Simulation summary

At the HSE level, an Au atom occupying an Ag lattice site in chalcopyrite silver gallium ditelluride (1 in 8) shows a calculated widest gap near the Fermi level of 1.040 eV and a calculated gap between filled and empty levels of 1.040 eV. As measured, undoped AgGaTe2 (I-42d) has a band gap of 1.32 eV.
At the r²SCAN level, a neutral In vacancy in MgSc$_{2}$Au$_{4}$In in R$\bar{3}$m, #166 (32-atom cell, from the pure elements) shows a defect formation energy of 1.71 eV.
According to HSE, a Cu atom occupying a Co lattice site in CoPtO$_{4}$ in I4$_{1}$md, #109 (1 in 4) has a density of states within about 0.4 eV of the Fermi level of 0.087 states/eV per atom, a spin polarisation near the Fermi level of -94.17 %, a net spin moment of the cell of 10 μB and a largest spin moment on one atom of 3.113 μB.
According to PET-MAD-S 1.6 (machine-learned potential), Po$_{3}$Se in Im$\bar{3}$m, #229 has a bulk modulus of 52 GPa.
According to HSE, a Ge atom occupying an Al lattice site in La$_{4}$AlSn$_{3}$ in Pmm2, #25 (1 in 4) has a density of states within about 0.4 eV of the Fermi level of 0.642 states/eV per atom.
According to SOGGA, a (010) slab of Ca$_{2}$Zn$_{3}$Al in Cm, #8 (6.7 Å film) has a work function of 3.62 eV.
According to HSE, the (001) surface of Sc3GeS2 in Immm (22.3 Å film) has a calculated band gap of 0.00 eV.
At the r²SCAN+D3(BJ) level, the (110) surface of Y5PtTe4 in I4/mmm (11.9 Å film) shows a calculated band gap of 0.00 eV.
At the HSE06+D3(BJ) level, Bi4As2S3 in P-3m1 shows a calculated widest gap near the Fermi level of 0.920 eV and a calculated gap between filled and empty levels of 0.920 eV.
According to HSE, the (010) surface of Mg7Zn2Al2 in C2/m (8.2 Å film) (remark: doubtful: it includes the strain energy of another functional's geometry) has a surface energy of 0.83 J/m2.
At the mBEEF level, Y$_{2}$ZrAs$_{3}$ in I4/mmm, #139 shows a calculated band gap of 0.00 eV.
According to GGA-PBEsol, a (010) slab of MgY$_{2}$HfO$_{6}$ in P2$_{1}$/c, #14 (11.3 Å film) has a calculated smallest direct gap of 3.394 eV.
At the HSE level, a (100) slab of Pb$_{4}$SnSe$_{5}$ in C2/m, #12 (12.4 Å film) shows a calculated band gap of 1.20 eV.
According to v2-sregTM, a (110) slab of Ti$_{2}$TaIr in P4/mmm, #123 (4.4 Å film) has a density of states within about 0.2 eV of the Fermi level of 0.987 states/eV per atom.
At the GGA-PBEsol level, a neutral Ta-on-Zn antisite (next to 12 Zn) in TaZn7 in Fm-3m (32-atom cell) shows a density of states within about 0.4 eV of the Fermi level of 0.311 states/eV per atom.
At the MS-PBEl level, a neutral Bi-on-Sb antisite in Pt2BiSb in P-6m2 (32-atom cell, from the pure elements) (remark: doubtful: it includes the strain energy of another functional's geometry) shows a defect formation energy of 0.29 eV.
According to r²SCAN, a (010) slab of InAlBSb$_{3}$ in Cm, #8 (8.3 Å film) has a calculated smallest direct gap of 0.505 eV.
According to PET-MAD-S 1.6 (machine-learned potential), Y3CTe in Cmcm has a bulk modulus of 63 GPa.
According to HSE, a (100) slab of MgZn$_{2}$S$_{2}$Te in Imm2, #44 (10.0 Å film) has an ionization energy of 5.70 eV.
At the GGA-PBEsol level, SnGe$_{2}$SeTe$_{2}$ in Cm, #8 shows a volume of 26.2 Å³/atom.
At the r²SCAN+rVV10 level, a (100) slab of CrB-type YGe (8.5 Å film) shows a work function of 3.92 eV.
According to HISS+SOC, a (001) slab of Ni$_{2}$SnSb in Pmmn, #59 (13.5 Å film) has a density of states within about 0.2 eV of the Fermi level of 0.400 states/eV per atom.
At the GAM level, Ca$_{5}$Cu$_{2}$In in Fmmm, #69 shows a density of states within about 0.4 eV of the Fermi level of 0.721 states/eV per atom.
At the GGA-PBEsol level, ordered Mg$_{0.4}$Cd$_{0.6}$Se$_{0.4}$Te$_{0.6}$ in Imm2, #44 shows an energy of formation of -0.64 eV/atom.
According to MS-B86bl, a (010) slab of ZrRhAs in Pnma, #62 (5.9 Å film) (remark: doubtful: it includes the strain energy of another functional's geometry) has a surface energy of 2.00 J/m2.
According to HSE, a neutral P-on-Ga antisite in Ga3Al4P7 in R3 (28-atom cell, from the pure elements) has a defect formation energy of 3.21 eV.
At the PBEsol+SOC level, the (100) surface of UNiSb2 in P4/nmm (8.6 Å film) (remark: doubtful: the cells may be in different spin or electronic states, so their differences needn't come from the stated change) shows a density of states within about 0.2 eV of the Fermi level of 1.732 states/eV per atom, a largest spin moment on one atom of 1.642 μB and a largest orbital moment on one atom, in size of 2.693 μB.
According to HSE, a (11$\bar{2}$0) slab of KCdBiCl$_{6}$ in P312, #149 (10.4 Å film) has an electron affinity of 3.42 eV.
According to r²SCAN+D3(BJ), a Bi atom occupying a Si lattice site in InSiTe$_{3}$ in P$\bar{3}$1m, #162 (16.7% Bi) (remark: doubtful) has a net spin moment of the cell of 0.500 μB and a largest spin moment on one atom of 0.096 μB.
At the GGA-PBEsol level, a (001) slab of FePd$_{3}$Au in C2/c, #15 (6.7 Å film) shows a work function of 5.16 eV.
According to r²SCAN, a (100) slab of ThAsS in P4/nmm, #129 (7.9 Å film) has a mean distance to the nearest neighbour of 2.807 Å, a distance between the film's outermost nuclei of 6.470 Å and a shortest distance between two atoms of 2.623 Å.
At the HSE06+D3(BJ) level, a two-dimensional crystal of Bi$_{3}$InSb$_{2}$Te$_{9}$ in Cm, #8 (2 layers) (remark: doubtful) shows an electron affinity of 4.60 eV.